Calculated properties

ScNbZr2Ti4As4 (Amm2) by HSEsol → DOS within ~0.4 eV of EF 0.437 states/eV per atom
WGeO4 (Pnna), +2% biaxial strain in the (001) plane by TASK → calculated lowest direct band-gap energy E_dir 1.891 eV
WMo2Pt2 (I4mm) by EAM (force field) (remark: doubtful: it relaxed to a cell whose proportions differ from the given one's by over 8%; without LO-TO splitting) → ω_max(Γ) 210 cm-1
PbLaFeSnO6 (Pc) by PBEsol (remark: not the ground state) → net spin moment 0.50 μ_B/atom
Ni8FeCo (Cmmm) by MACE-MPA-0 (machine-learned potential) → GH 93.95 GPa, Hill-averaged Young's modulus 244.5 GPa, Poisson's ratio (Voigt–Reuss–Hill average) 0.301, longitudinal acoustic velocity (polycrystalline average) 6.129 km s⁻¹, polycrystalline transverse sound velocity 3.268 km s⁻¹, elastic Debye temperature θD 488.3 K
BaSnO3 (Pm-3m), at 12 GPa by PET-OMat-S (machine-learned potential) → average volume per atom 13.6 Å3/atom; vs observed: BaSnO3 (Pm-3m) at ambient pressure: volume 13.87 Å³/atom (diffraction)
Rb2ScAlF4Cl4 (I4/mmm) by LDA (remark: doubtful: it includes the strain energy of another functional's geometry) → formation energy per atom -3.08 eV/atom
Al4GaAs5 (I-4) by GFN1-xTB (tight binding) → incompressibility 65 GPa
ErCoC (P42/mmc), +1.6% uniaxial strain along [100] by r2SCAN (remark: doubtful: the cells may be in different spin or electronic states, so their differences needn't come from the stated change) → net spin moment 1.34 μ_B/atom
Cd7ZnS6Se2 (P3m1) by Stillinger-Weber (force field) → average volume per atom 24.9 Å3/atom
Mn2Al3Ga3 (Cmm2) by HSE06 → net spin moment 0.77 μ_B/atom
CaAuAs (P63mc) by LDA (remark: doubtful: it includes the strain energy of another functional's geometry) → formation energy per atom -0.92 eV/atom
In3S4 (Fd-3m), +2% biaxial strain in the (001) plane by PBEsol (remark: doubtful) → ΔE vs. the undeformed cell 2.722 meV/atom
CaZrN2 (R-3m), on the lattice of SrZrN2 by GW (G0W0@HSE06) → calculated lowest direct band-gap energy E_dir 2.316 eV
MgZnSe2 (P-6m2) by PET-MAD-S 1.6+D3(BJ) (machine-learned potential) → incompressibility 59 GPa
B8 MgTe, +3% biaxial strain in the (0001) plane by M06-SX → calculated lowest direct band-gap energy E_dir 2.365 eV, directionally averaged hole effective mass (harmonic mean) 0.295 m₀, ΔE vs. the undeformed cell 15.28 meV/atom, average of the two in-plane principal stresses (tension taken as positive) 3.028 GPa; vs observed: unstrained MgTe (F-43m): band gap 3.6 eV
C18H15NO2 (P21), at 1.5 GPa by optB88-vdW → electron effective mass 2.15 m₀
Cd5Zn2S6Se (R3m) by Stillinger-Weber (force field) → lowest zone-center optical phonon frequency (negative if imaginary) 37.29 cm-1
CsK2AsO4 (I-42m) by HSE06+BSE → binding energy E_bind of the lowest momentum-direct exciton 1.198 eV, index of refraction n at a wavelength of 589 nm accounting for electron-hole attraction 1.726
Pt2CuZn (Pmmm) by LDA → DOS within ~0.2 eV of EF 0.356 states/eV per atom, mean magnitude of the group velocity on the Fermi surface 7.172 10⁵ m/s
Fr2NaLiTe2 (P-4m2) by SOGGA11-X → calculated Eg 4.03 eV
SnZrS2Se2 (C2/m) by HSE06+D3(BJ) → calculated Eg 0.49 eV
TaNb2MoS8 (Pmm2), +0.5% uniaxial strain along [100] by rev-vdW-DF2 → DOS within ~0.4 eV of EF 0.594 states/eV per atom, ΔE vs. the undeformed cell 0.232 meV/atom, tension-positive uniaxial stress 0.838 GPa
Zr3TiSb4 (P-3m1) by r2SCAN+SOC (remark: doubtful: it includes the strain energy of another functional's geometry) → total energy with respect to the P3m1-ordered phase 2.486 meV/atom